DFT results

Calculations on IrAg3 (Pm-3m, No. 221) with LDA (remark: doubtful: it includes the strain energy of another functional's geometry) yield an energy of mixing from Ir and Ag in the Fm-3m structure of 411.1 meV/atom.
Calculations on a neutral Sb-on-Al antisite in GaAlSb2 (R3m) (28-atom cell) with PBE yield a mean outward shift of the defect site's first shell of neighbours of 0.261 Å and a largest shift of a host atom of 0.280 Å.
With MACE-MPA-0 (machine-learned potential), we obtain for NiAs-type CrSb (P6_3/mmc, No. 194) a formation energy of 0.09 eV per atom. Experimentally, it has a formation enthalpy of -5.999 kJ/mol (powder, 298 K, high-temperature direct synthesis calorimetry).
With LDA, we obtain for Y2ScLaO6 (R3, No. 146) (remark: doubtful: it includes the strain energy of another functional's geometry) a formation energy of -3.81 eV per atom.
With PBEsol, we obtain for the (11-20) surface plane of B82-AlZr2 (slab thickness = 4.9 Å) a calculated band gap of 0.00 eV. As measured, bulk AlZr2 (phase not stated) has a band gap of 0 eV (metallic, no gap).
With HSE06@PBE, we obtain for the (110) surface of AlTaO4 (I41md) (4.6 Å film) an electron affinity of 3.62 eV.
With HSE06@PBE, we obtain for MgGeN2 (P3m1) a calculated band gap of 1.48 eV. Measurements on MgGeN2 (Pna21) find a band gap of 4.28 eV (film, optical transmittance).
Calculations on Si4Ge3C (P3m1, No. 156) with PET-MAD-S 1.6 (machine-learned potential) (remark: doubtful: the cell and its end members may not have kept one structure) yield an energy of mixing from SiC and SiGe in the P63mc structure of 345.2 meV/atom.